First-principles data

Crystal & Space group & Case & Method & Remark & Result & measured \\
\hline
ZnCl2 & Pna21 & - & DFT (LDA) & - & volume 22.0 Å³ per atom & ZnCl2 (P21/c): volume 25.10 Å³/atom (diffraction) \\
sodium thioarsenate(001) surface & P$\bar{4}$2$_1$c, No. 114 & 18.0 Å thin film & PET-OMat-S+D3(BJ) (machine-learned potential) & - & surface energy 0.46 J/m² & - \\
Ba$_3$ZrSn$_2$O$_9$ & P$\bar{3}$m1, No. 164 & - & MACE-MPA-0 (machine-learned potential) & - & formation energy -2.69 eV per atom & - \\
NbMo$_5$(010) surface & Cmmm, No. 65 & 8.9 Å thin film & PET-MAD-S 1.6 (machine-learned potential) & - & surface energy 2.83 J/m² & - \\
monoclinic sodium hydroxide(010) surface & - & 5.1 Å thin film & DFT (r2SCAN) & - & ionization energy 4.45 eV & - \\
GeSi3O8 & C2 & neutral Si vacancy (site 1 of 2), 24-atom cell & DFT (PBEsol) & - & mean outward shift of the defect site's first shell of neighbours -0.225 Å; largest shift of a host atom 0.531 Å & - \\
ordered In$_{0.25}$Ga$_{0.25}$Al$_{0.5}$P & P3m1 & neutral P$_\text{In}$ defect, 32-atom host supercell & TPSS & - & calculated widest gap near the Fermi level 0.446 eV; calculated gap between filled and empty levels 0.000 eV & - \\
rock salt lead selenide & - & - & r2SCAN+rVV10 & - & volume 28.9 Å³ per atom & volume 28.71 Å³/atom (diffraction) \\
SnSiGe$_2$ & R3m, No. 160 & - & WC & doubtful & density of states within about 0.2 eV of the Fermi level 0.049 states/eV per atom & - \\
GaAl$_4$As$_5$(100) surface & Imm2, No. 44 & 6.0 Å thin film & HSE06@PBE & - & calculated smallest direct gap 1.130 eV & - \\
frohbergite (iron ditelluride) & - & neutral Fe vacancy (V$_\text{Fe}$), 24-atom simulation cell & HSE03 & doubtful & net spin moment of the cell 2.543 μB & - \\
RhCo & P$\bar{6}$m2, No. 187 & - & DFT (PBEsol) & doubtful & density of states within about 0.2 eV of the Fermi level 1.280 states/eV per atom; spin polarisation near the Fermi level -0.12 % & - \\
TaNbBi$_2$(010) surface & Imm2, No. 44 & 7.8 Å thin film & WC & doubtful: it includes the strain energy of another functional's geometry & surface energy 0.36 J/m² & - \\
orthorhombic zinc monoantimonide(010) surface & Pbca, No. 61 & 7.8 Å thin film & DFT (PBE) & - & ionization energy 4.52 eV & - \\
B2 cesium chloride(110) surface & - & 14.4 Å thin film & WC & doubtful: it includes the strain energy of another functional's geometry & surface energy 0.16 J/m² & - \\
TiGeSi(010) surface & C2/c, No. 15 & 12.5 Å thin film & DFT (PBE) & - & density of states within about 0.2 eV of the Fermi level 0.506 states/eV per atom & - \\